Simulation summary

ZrAgIn [F-43m] by DFT-PBEsol => Voigt–Reuss–Hill shear modulus 43.72 GPa, Hill Young's modulus E_H 115.0 GPa, second-order elastic constant C11 151.7 GPa, second-order elastic constant C12 79.35 GPa, second-order elastic constant C44 49.63 GPa, isotropic Poisson ratio (VRH) 0.315
ordered GaP0.5As0.5 [Cm] by DFT-r2SCAN => volume per atom 21 Å^3/atom
Pb3ZnSe4 [Amm2] by WC (remark: doubtful) => conduction-band effective mass 0.20 m_0
burnt lime, ε_biax = +1% in the (110) plane by DFT-r2SCAN => volume per atom 14 Å^3/atom [expt.: unstrained CaO (Fm-3m): volume 13.95 Å³/atom (298 K, diffraction)]
Pb7Ge9 [P3m1] by DFT-HSE06 => lowest optical phonon frequency at Γ (imaginary shown as negative) 15.14 cm⁻¹
Mo2Sn2PtS10 [P-3m1] by rVV10 => K_0 45 GPa
BaAu2Ga2 [I4/mmm], +2.25% [001] uniaxial strain by DFT-r2SCAN => volume per atom 23 Å^3/atom
HfNH [F-43m] by DFT-PBEsol => formation energy from the elements -1.3 eV per atom
Na2YBiO4 [P2/m] by HSE12 => volume per atom 14 Å^3/atom
Sn3Pb3S2Se4 [C2], +0.5% biaxial strain in the (010) plane by DFT-r2SCAN (remark: without LO-TO splitting) => maximum zone-center phonon frequency (no LO-TO splitting) 191 cm⁻¹
HgZn5Se6 [P3m1] by PBE0 => calculated lowest direct bandgap 1.964 eV
HgCd2S2Se [I-4m2] by DFT-HSE06 => calculated band-gap energy 1.3 eV
Br2ICl [C2/m], ε_biax = +1.5% in the (001) plane by M11-L => calculated band-gap energy 1.6 eV
AgSn2Sb [R3m] by BEEF-vdW (remark: doubtful: it includes the strain energy of another functional's geometry) => formation energy from the elements 0.1 eV per atom
CsRbLi2Zn2O4 [C222], +2% [001] uniaxial strain by DFT-r2SCAN => longest Cs–neighbour distance in the first coordination sphere 3.826 Å, avg. transverse strain ε_T -0.421 %
Ba6ZrSe2S6 [Fm-3m] by DFT-PBEsol => one-third of the trace of the high-frequency dielectric tensor 5.107, polarization-averaged long-wavelength refractive index 2.260, n_e − n_o 0.000
InGa2AlSb2As2 [Cm], -2% [001] uniaxial strain by DFT-HSE06 => calculated lowest direct bandgap 0.883 eV, elastic strain energy 3.220 meV/atom, uniaxial normal stress (compression negative) -1.880 GPa
Sr2Al3Ge [P-6m2] by TASK => DOS within ~0.2 eV of E_F 0.337 states/eV per atom
Rb5AuO2Te [P4/mmm] by mBEEF => conduction-band effective mass 0.98 m_0
ZrZnCuIn [F-43m] by LDA+SOC => formation energy from the elements -0.2 eV per atom
SrCu2O2 [I4_1/amd], +1% [001] uniaxial strain by DFT-r2SCAN => lowest optical phonon frequency at Γ (imaginary shown as negative) 51.88 cm⁻¹, average κ_L at 300 K 3.019 W/mK, lattice contribution to the thermal conductivity normal to the c axis at 300 K 2.917 W/mK, c-axis lattice thermal conductivity at 300 K 3.221 W/mK, lattice thermal conductivity (κ_xx + κ_yy + κ_zz)/3 at 300 K with one isotope per element 3.033 W/mK
Ba3Sc4O9 [R-3], ε_biax = +4.5% in the (11-20) plane by DFT-HSE06 => calculated band-gap energy 4.8 eV
ordered Mg0.5Hg0.5Te [Pmn2_1] by PET-MAD-S 1.6 (machine-learned potential) => K_0 37 GPa
Ba2Li3Ge [R-3m] by PET-MAD-S 1.6 (machine-learned potential) (remark: doubtful: it relaxed to a cell whose proportions differ from the given one's by over 8%; without LO-TO splitting) => maximum zone-center phonon frequency (no LO-TO splitting) 315 cm⁻¹